[HSE06] MgZn3S4 (Pmm2): calculated largest eigenvalue gap in the neighborhood of the Fermi level = 3.525 eV, calculated HOMO-LUMO energy gap ΔE_HL = 3.525 eV [measured: Zn0.75Mg0.25S (alloy, P63mc): band gap 3.95 eV (film, 300 K, optical transmission)]
[HSE06] Cd2Zn5S5Te2 (R3m), As substituting for S (site 1 of 5), 1 in 15 (remark: doubtful): calculated largest eigenvalue gap in the neighborhood of the Fermi level = 1.210 eV
[PBEsol] Ca4BiTe2I (I4/mmm, no. 139), neutral I-on-Ca antisite (ICa) (next to 2 Bi, 2 I and 2 Te), 32-atom host supercell: calculated largest eigenvalue gap in the neighborhood of the Fermi level = 1.014 eV, calculated HOMO-LUMO energy gap ΔE_HL = 0.000 eV
[rSCAN] sodium yttrium bismuth telluride Na2YBiTe4 (P2/m, no. 10), Pb atom occupying a Bi lattice site (PbBi), on 1 of 4 sublattice sites: calculated largest eigenvalue gap in the neighborhood of the Fermi level = 1.726 eV, calculated HOMO-LUMO energy gap ΔE_HL = 0.000 eV
[HSE06] Al7P2As5 (Imm2, no. 44), neutral P-on-As antisite (PAs) (site 1 of 3), 28-atom host supercell: calculated largest eigenvalue gap in the neighborhood of the Fermi level = 2.036 eV, calculated HOMO-LUMO energy gap ΔE_HL = 2.036 eV
[SCAN0] zinc hafnium nitride ZnHfN2 (I-42d, no. 122): calculated largest eigenvalue gap in the neighborhood of the Fermi level = 4.245 eV, calculated HOMO-LUMO energy gap ΔE_HL = 4.245 eV
[HSE06] barium strontium titanium oxide Ba2SrTi3O9 (Cmm2, no. 35), neutral O vacancy (VO) (site 4 of 4), 30-atom host supercell (remark: doubtful: the moment doesn't fit the electron count, so bands are partly filled on this k-mesh): calculated largest eigenvalue gap in the neighborhood of the Fermi level = 2.570 eV, calculated HOMO-LUMO energy gap ΔE_HL = 0.000 eV, net spin magnetisation per cell = 1.75 μ_B, maximum site-projected spin moment = 0.234 μ_B
[r²SCAN+rVV10] magnesium lead manganese oxide Mg2PbMnO6 (R3, no. 146): calculated largest eigenvalue gap in the neighborhood of the Fermi level = 1.808 eV, calculated HOMO-LUMO energy gap ΔE_HL = 1.808 eV
[HISS] titanium tin platinum selenide TiSn2Pt2Se10 (P3m1, no. 156), Nb atom occupying a Pt lattice site (NbPt) (site 1 of 2), on 1 of 6 sublattice sites: calculated largest eigenvalue gap in the neighborhood of the Fermi level = 0.394 eV, calculated HOMO-LUMO energy gap ΔE_HL = 0.394 eV, maximum site-projected spin moment = 0.739 μ_B
[HSE06] CaWO4 (calcium tungstate) (I41/a, no. 88), Bi atom occupying a Ca lattice site (BiCa), on 1 of 8 sublattice sites: calculated largest eigenvalue gap in the neighborhood of the Fermi level = 4.332 eV, calculated HOMO-LUMO energy gap ΔE_HL = 0.000 eV, net spin magnetisation per cell = 1 μ_B, maximum site-projected spin moment = 0.187 μ_B
[HSE12s+SOC] barium copper nitride BaCuN (P42/mmc, no. 131), Ag atom occupying a Cu lattice site (AgCu), on 1 of 8 sublattice sites: calculated largest eigenvalue gap in the neighborhood of the Fermi level = 0.281 eV, calculated HOMO-LUMO energy gap ΔE_HL = 0.281 eV
[SG4] tetragonal LaVO4 (I41/amd): calculated largest eigenvalue gap in the neighborhood of the Fermi level = 3.037 eV, calculated HOMO-LUMO energy gap ΔE_HL = 3.037 eV [measured: LaVO4 (P21/c): optical gap 3.4 eV (roughly, from a Tauc plot that assumes an indirect gap, at room temperature, by diffuse reflectance, on a polycrystal)]